DFT-PBEsol predicts that GdIn4 (P21/m) has a mean atomic volume of 24.5 Å³ per atom. r2SCAN+rVV10 predicts that IrSeBr (Pmmn) has a mean atomic volume of 23.4 Å³ per atom. SevenNet-l3i5 (machine-learned potential) predicts that LaMnRuP2 (C2) has a mean atomic volume of 17.2 Å³ per atom. hybrid DFT (HSE06) gives Na2CsAs (Pmmn) a mean atomic volume of 34.0 Å³ per atom. PET-MAD-S 1.6 (machine-learned potential) predicts that SnAg4Pd2Mg8Si (C2/m) has a mean atomic volume of 17.9 Å³ per atom. In the lab, unstrained P (Cmce) shows a volume of 19.03 Å³/atom (293 K, diffraction). rVV10 predicts that elemental phosphorus (P) (R-3m) (uniaxial strain ∥ [0001]: +2.4%) has a mean atomic volume of 25.9 Å³ per atom. DFT (r2SCAN) gives Cd6Sn2Se6TeS (Imm2) a mean atomic volume of 24.4 Å³ per atom. PET-OMat-S (machine-learned potential) gives Co2NiAl (Fm-3m) (-0.8% uniaxial strain along [111]) a mean atomic volume of 11.2 Å³ per atom. DFT-PBEsol predicts that Al3Rh4Sc (R-3m) has a mean atomic volume of 13.8 Å³ per atom. r2SCAN+D3(BJ) gives PtSnZrSe6 (P3m1) (ε_biax = +2% in the (0001) plane) a mean atomic volume of 24.8 Å³ per atom. DFT (r2SCAN) predicts that potassium tetrachloroplumbate(II) (K2PbCl4) (C2/m) (ε_biax = -0.8% in the (001) plane) has a mean atomic volume of 31.0 Å³ per atom. DFT (r2SCAN) predicts that NiPd2IrSi4 (Pm) has a mean atomic volume of 14.0 Å³ per atom. When unstrained SrSiO3 (C2/c) is measured, the volume is 14.87 Å³/atom (293 K, diffraction). DFT (r2SCAN) predicts that pseudowollastonite-type strontium metasilicate (ε_biax = -1.5% in the (010) plane) has a mean atomic volume of 14.7 Å³ per atom. Experiment gives YCuSi (P63/mmc) at ambient pressure a volume of 18.49 Å³/atom (diffraction). PET-OMat-S (machine-learned potential) gives YCuSi (P4/nmm) (at 3 GPa) a mean atomic volume of 17.8 Å³ per atom. PET-MAD-S 1.6+D3(BJ) (machine-learned potential) gives ZnAs2Te (R3m) (-0.5% biaxial strain in the (0001) plane) a mean atomic volume of 25.0 Å³ per atom. TM gives WMnSrO6 (P312) a mean atomic volume of 13.4 Å³ per atom. DFT (r2SCAN) gives Sn2InLu (P4/nmm) a mean atomic volume of 24.6 Å³ per atom. Measurements on C8H7BrO2 (P-1) at ambient pressure find a volume of 10.70 Å³/atom (173 K, diffraction). r2SCAN+D3(BJ) gives C8H7BrO2 (P-1) (4 GPa) a mean atomic volume of 8.7 Å³ per atom. DFT (r2SCAN) predicts that Al2Ru3Mn (P4/mmm) (remark: not the ground state) has a mean atomic volume of 13.3 Å³ per atom. SOGGA gives Ag3Pt (Pm-3m) a mean atomic volume of 15.9 Å³ per atom. DFT-PBEsol predicts that Cd7S3Te4 (R3m) has a mean atomic volume of 30.0 Å³ per atom. Experiment gives unstrained Al2SiO5 (P-1) a volume of 9.17 Å³/atom (diffraction). DFT (r2SCAN) gives kyanite (Al2SiO5) (ε_biax = -1% in the (001) plane) a mean atomic volume of 9.0 Å³ per atom. EAM (force field) gives W2Ta3Ni (P4/mmm) a mean atomic volume of 16.1 Å³ per atom. r2SCAN+rVV10 gives germanium carbide (GeC) (P6_3/mmc) (uniaxial strain ∥ [0001]: -3.6%) a mean atomic volume of 15.5 Å³ per atom.